First-principles data

| Formula | Space group | observed | Functional | Formation energy [eV per atom] |
|---|---|---|---|---|
| YHS | No. 187 | - | hybrid DFT (HSE06) | -1.7 |
| Ti6C3O4 | R-3m | - | DFT (r2SCAN) | -2.0 |
| Ga3AsS3 | Amm2 | - | DFT (r2SCAN) | -0.7 |
| K2NiF4-type strontium orthotitanate | - | formation enthalpy = -2288 kJ/mol, or -3.387 eV/atom (298 K, Kubaschewski's thermochemical tables) | hybrid DFT (HSE06) | -3.2 |
| NaSnS2 | No. 121 | - | DFT (r2SCAN) | -0.8 |
| NH4CuMoS4 | No. 82 | - | r2SCAN+rVV10 | -0.5 |
| CuGe2P3 | No. 9 | - | r2SCAN+rVV10 | -0.1 |
| LuRu3B2 | P6/mmm | - | DFT (r2SCAN) | -0.5 |
| ordered Ba0.5Ca0.5TiO3 | No. 107 | - | DFT (r2SCAN) | -3.4 |
| mitrofanovite Pt3Te4 | - | - | rev-vdW-DF2 | -0.4 |
| filled skutterudite LaOs4P12 | - | - | DFT (r2SCAN) | -0.7 |
| BaRh2 | No. 227 | - | DFT-PBEsol | -0.1 |